Simulation summary

revPBE+D3(BJ) gives PbZnSe2 [R-3m] (-3.6% biaxial strain in the (0001) plane) (remark: without LO-TO splitting) a highest Γ-point phonon frequency of 175 cm-1. DFT (PBEsol) gives a nanosheet of TaWS2Se2 (ΔL/L0 = +1.6% along the in-plane direction orthogonal to a shortest lattice vector, other dimensions clamped) (remark: doubtful) a work function Φ of 5.62 eV. DFT (PBEsol) predicts that Sn2GeTe3 [P-3m1] (+1% (0001) biaxial strain) has a strain perpendicular to the (0001) plane of -1.005 %. PET-OMat-S (machine-learned potential) gives MgZn3O4 [P3m1] (+1.2% biaxial strain in the (11-20) plane) (remark: without LO-TO splitting) a highest Γ-point phonon frequency of 567 cm-1. PET-OMAD-S (machine-learned potential) gives SiGe [Imm2] (+0.5% biaxial strain in the (010) plane) an elastic strain energy of 0.520 meV atom⁻¹ and a mean biaxial stress (tension positive) of 0.791 GPa. SCAN gives SnSi5C2Ge4 [Cm] a cell volume per atom of 18.2 Å³/atom. rVV10 gives GeCr2SiS6 [R3] (remark: not the ground state) a lowest Γ-point phonon frequency excluding acoustic modes (imaginary reported as negative) of 125.2 cm-1. SevenNet-l3i5 (machine-learned potential) predicts that Ca2SnPBr3 [P4/mmm] has a cell volume per atom of 29.6 Å³/atom. DFT (PBE) predicts that tetragonal tungsten(VI) oxide [P4/ncc] (+1.5% (100) biaxial strain) has an elastic strain energy of 2.495 meV atom⁻¹ and a mean biaxial stress (tension positive) of 2.405 GPa. DFT (PBE) gives PdNiAg2 [Pmmm] (+0.8% (010) biaxial strain) a maximum distance from Ag to its first-shell neighbors of 2.918 angstrom and a strain perpendicular to the (010) plane of -1.213 %. DFT (PBE) gives LaNbO4 [P2/c] a calculated minimum direct energy gap of 3.565 eV. When LaNbO4 (C2/c) is measured, the optical gap is 4.35 eV (from a fit that allows for excitons, at an unstated temperature, by diffuse reflectance, on a powder). hybrid DFT (HSE06) predicts that ScInTiSiO7 [P1] has a calculated bandgap of 5.21 eV.